Computed values

When LaLuGa2O6 (lanthanum lutetium gallium oxide) (space group P4/mmm) is calculated with MACE-MPA-0 (machine-learned potential) (remark: without LO-TO splitting), the top zone-centre optical mode is 763 cm^-1.
When Ge3Si (space group R3m) (-3% biaxial strain in the (10-10) plane, other dimensions held) is calculated with GFN1-xTB (tight binding) (remark: without LO-TO splitting), the top zone-centre optical mode is 363 cm^-1.
We ran PET-OMAD-S (machine-learned potential) on CoNiAl2 intermetallic (space group P4/mmm) (remark: without LO-TO splitting) and found that its top zone-centre optical mode is 373 cm^-1.
We ran PET-OMat-S (machine-learned potential) on ZrPt7Si5Ge3 (space group Pm) (remark: without LO-TO splitting) and found that its top zone-centre optical mode is 376 cm^-1.
We ran PET-OMAD-S (machine-learned potential) on CdZnO2 (space group P-4m2) (remark: without LO-TO splitting) and found that its top zone-centre optical mode is 492 cm^-1.
We ran GFN1-xTB (tight binding) on ordered AlP0.8As0.2 (space group R3m) (remark: without LO-TO splitting) and found that its top zone-centre optical mode is 428 cm^-1.
We ran GFN1-xTB (tight binding) on omega-niobium (space group P6/mmm) (remark: without LO-TO splitting) and found that its top zone-centre optical mode is 140 cm^-1.
We ran MACE-MPA-0 (machine-learned potential) on Hf2Mo2CN (space group Cmmm) (remark: without LO-TO splitting) and found that its top zone-centre optical mode is 602 cm^-1.
We ran r2SCAN on NiAs-type platinum monobismuthide (remark: without LO-TO splitting) and found that its top zone-centre optical mode is 166 cm^-1.
When NiHf2 intermetallic (space group Fm-3m) is calculated with r2SCAN (remark: without LO-TO splitting), the top zone-centre optical mode is 179 cm^-1.
We ran PBEsol on an isolated sheet of CuSnO2 (copper tin oxide) (remark: without LO-TO splitting) and found that its top zone-centre optical mode is 580 cm^-1.
When L12 Fe3Pt (space group Pm-3m) (at 12 gigapascals) is calculated with MACE-MPA-0 (machine-learned potential) (remark: without LO-TO splitting), the top zone-centre optical mode is 244 cm^-1.
When Sr2BiNbO6 (space group Pmm2) is calculated with SevenNet-l3i5 (machine-learned potential) (remark: without LO-TO splitting), the top zone-centre optical mode is 742 cm^-1.
When rocksalt tantalum carbide is calculated with SevenNet-l3i5 (machine-learned potential) (remark: without LO-TO splitting), the top zone-centre optical mode is 495 cm^-1.
When InGa3Sb4 (space group P-4m2) is calculated with PBEsol (remark: without LO-TO splitting), the top zone-centre optical mode is 215 cm^-1.
When ordered Ga0.5Al0.5As (space group P-4m2) (with the lattice vectors of GaAlP2) is calculated with PBE (remark: without LO-TO splitting), the top zone-centre optical mode is 408 cm^-1.
We ran PET-OMat-S (machine-learned potential) on AlB4N4P (space group R3m) (remark: without LO-TO splitting) and found that its top zone-centre optical mode is 1141 cm^-1.
We ran r2SCAN on dhcp Co (space group P63/mmc) (remark: without LO-TO splitting) and found that its top zone-centre optical mode is 242 cm^-1.
We ran PBE on GeHfO4 (space group Cmmm) (-2.4% [001] uniaxial strain) (remark: without LO-TO splitting) and found that its top zone-centre optical mode is 790 cm^-1.
When zirconium disulfide (space group Fm-3m) is calculated with rev-vdW-DF2 (remark: without LO-TO splitting), the top zone-centre optical mode is 265 cm^-1. When ZrS2 (1T trigonal (phase I), P-3m1) is measured, the highest zone-centre phonon is 332.7 cm⁻¹ (powder, Raman scattering).
When an isolated sheet of tantalum disulfide (both in-plane lattice constants changed by +1%) is calculated with PBE (remark: without LO-TO splitting), the top zone-centre optical mode is 359 cm^-1.
When tantalum pentoxide (space group Cmmm) (+1.5% (001) biaxial strain) is calculated with PBE (remark: without LO-TO splitting), the top zone-centre optical mode is 771 cm^-1.
We ran MACE-MPA-0 (machine-learned potential) on Sr2NbPbO6 (strontium niobium lead oxide) (space group P4/mmm) (remark: without LO-TO splitting) and found that its top zone-centre optical mode is 663 cm^-1.
We ran SevenNet-0 (machine-learned potential) on TiS2 (space group Fd-3m) (on the lattice of SnS2) (remark: without LO-TO splitting) and found that its top zone-centre optical mode is 301 cm^-1.
We ran MACE-MPA-0 (machine-learned potential) on HfZrSnSiO8 (space group Pmmm) (remark: without LO-TO splitting) and found that its top zone-centre optical mode is 838 cm^-1.
When Ba2AlSbO6 (space group P4/mmm) is calculated with PBEsol (remark: without LO-TO splitting), the top zone-centre optical mode is 672 cm^-1.
When WMo2 (space group P-3m1) (+1% biaxial strain in the (0001) plane) is calculated with EAM (force field) (remark: without LO-TO splitting), the top zone-centre optical mode is 247 cm^-1.
We ran PET-MAD-S 1.6 (machine-learned potential) on InBSb2 (space group R3m) (remark: without LO-TO splitting) and found that its top zone-centre optical mode is 543 cm^-1.
We ran SevenNet-0 (machine-learned potential) on ordered GaP0.8As0.2 (space group I-4m2) (remark: without LO-TO splitting) and found that its top zone-centre optical mode is 326 cm^-1.
When Pb2NCl (space group P-4m2) is calculated with LDA (remark: without LO-TO splitting), the top zone-centre optical mode is 402 cm^-1.
We ran PBE on MoAg (space group Cmmm) (-1% uniaxial strain along [001]) (remark: without LO-TO splitting) and found that its top zone-centre optical mode is 201 cm^-1.
When IrPd2NiSi4 (iridium palladium nickel silicide) (space group Pm) is calculated with MACE-MPA-0 (machine-learned potential) (remark: without LO-TO splitting), the top zone-centre optical mode is 399 cm^-1.